DFT results

When Cu$_3$Ru$_4$O$_{12}$(100) (Im$\bar{3}$, no. 204) is calculated with r²SCAN, the surface energy γ is 1.41 J/m².

When ordered ZnSe$_{0.5}$S$_{0.5}$ (P$\bar{4}$m2, no. 115) is calculated with r²SCAN, the K$_0$ is 71 GPa.

We ran r²SCAN on CrAl$_4$ (Im$\bar{3}$m, no. 229) and found that its magnetic moment is 0.00 μ_B/atom.

When Zr$_2$ZnIn$_3$ (Cmmm, no. 65) is calculated with the RPA on formation and cohesion (on r²SCAN's orbitals), the RPA atomization energy per atom is 3.76 eV atom⁻¹.

When ZrFe$_3$Ge$_2$ (P6/mmm, no. 191) is calculated with r²SCAN, the magnetic moment is 0.00 μ_B/atom.

We ran r²SCAN on Ca2Cu2Sn (Cmmm) and found that its crystal density is 4.86 g/cm³, its decomposition energy ΔE$_d$ (compound minus competing phases) is 123 meV/atom, its cohesive energy (E$_{coh}$) is 3.37 eV atom⁻¹ and its total density of states (TDOS) at E$_F$ is 0.40 per eV per atom.

When BaSe$_3$ (P$\bar{4}$2$_1$m, no. 113) is calculated with r²SCAN, the magnetic moment is 0.00 μ_B/atom.

When La$_2$MgTiO$_6$(010) (P2$_1$/c, no. 14) is calculated with r²SCAN, the ionization potential (IP) is 5.97 eV.

When Mn$_2$Rh (I4/mmm, no. 139) is calculated with r²SCAN, the crystal density is 8.33 g/cm³, the decomposition energy ΔE$_d$ (compound minus competing phases) is -41 meV/atom, the cohesive energy (E$_{coh}$) is 4.36 eV atom⁻¹ and the total density of states (TDOS) at E$_F$ is 0.20 per eV per atom.

When Ni$_2$InGe (P2$_1$/m, no. 11) is calculated with r²SCAN+rVV10, the crystal density is 8.45 g/cm³, the decomposition energy ΔE$_d$ (compound minus competing phases) is 52 meV/atom, the cohesive energy (E$_{coh}$) is 4.34 eV atom⁻¹ and the total density of states (TDOS) at E$_F$ is 0.38 per eV per atom.

In the lab, CuCr2O4 (I41/amd) shows an ordered moment of 2.61 μB (for Cr, the total of its ferrimagnetic and antiferromagnetic components, at 2 K, by neutron diffraction, on a powder) and a saturation moment per atom of 0.071 μB (tetragonally distorted normal spinel). When tetragonal CuCr$_2$O$_4$ (I4$_1$/amd, no. 141) is calculated with r²SCAN+U, the maximum local magnetic moment is 2.42 μB, the saturation magnetic polarisation J$_s$ is 0.82 T and the energy of the lowest non-ferromagnetic order relative to the ferromagnetic state is -89.7 meV per magnetic atom.

When Sc4Fe4Ge7 (I4/mmm) is calculated with r²SCAN, the crystal density is 6.42 g/cm³, the decomposition energy ΔE$_d$ (compound minus competing phases) is -1 meV/atom, the cohesive energy (E$_{coh}$) is 4.65 eV atom⁻¹ and the total density of states (TDOS) at E$_F$ is 0.59 per eV per atom.

When cubic antiperovskite Mg$_3$SbN is calculated with AFQMC on the volume (with the RPA's size correction), the volume from auxiliary-field quantum Monte Carlo is 16.38 Å³ per atom, the relative AFQMC correction to the equilibrium volume is 0.6 % and the bulk modulus K calculated with AFQMC is 88 GPa.

We ran r²SCAN on NaInW$_2$O$_8$ (P2/c, no. 13) and found that its K$_0$ is 94 GPa.

When TaBeGa (P63/mmc) is calculated with r²SCAN, the magnetic moment is 0.00 μ_B/atom.

We ran r²SCAN on Sr$_3$Pd$_3$Ga$_2$ (Pnma, no. 62) and found that its volumetric strain ΔV/V$_0$ due to filling with H is 2.3 %, its average binding energy E$_b$ of H inserted into the lattice voids is 0.50 eV, its number of H atoms inserted per formula unit is 1, its E$_{hull}$ of the H-filled phase (that phase excluded from the hull) is 31 meV/atom and its average volume change per H atom added is 4.47 Å^3.

When Ti$_2$Pd$_2$Au(010) (Cmcm, no. 63) is calculated with r²SCAN, the surface energy γ is 1.64 J/m².

We ran HSE06, with r²SCAN's spin-orbit correction on Sr$_3$Ga$_2$O$_6$ (I4/mmm, no. 139) and found that its calculated bandgap of the PV cell absorber is 2.90 eV.

When famatinite Cu$_3$SbS$_4$ is calculated with derived from r²SCAN and from the RPA on the volume (on r²SCAN's orbitals), the RPA-induced shrinkage is 0.6 %.

When Ta$_2$WRe (Fm$\bar{3}$m, no. 225) is calculated with the RPA on formation and cohesion (on r²SCAN's orbitals), the RPA atomization energy per atom is 8.41 eV atom⁻¹ and the RPA formation energy is -0.297 eV atom⁻¹.

When TlBi$_2$F$_7$(100) (Cmmm, no. 65) is calculated with r²SCAN+rVV10, the surface energy γ is 0.38 J/m².

We ran derived from the RPA on the spins' coupling (on r²SCAN+U's orbitals) on Zn$_2$Fe$_2$OTe$_3$ (P$\bar{4}$m2, no. 115) and found that its E$_{FM}$ − E$_{AFM}$ for the lowest antiparallel configuration (RPA) is 149 meV per magnetic atom.

When MnCoCuGe2 (Pmma) is calculated with r²SCAN, the volume per atom is 13.5 Å³ per atom.

We ran r²SCAN on LaO(O2) (Cmcm) and found that its crystal density is 5.76 g/cm³, its decomposition energy ΔE$_d$ (compound minus competing phases) is 59 meV/atom and its cohesive energy (E$_{coh}$) is 5.42 eV atom⁻¹.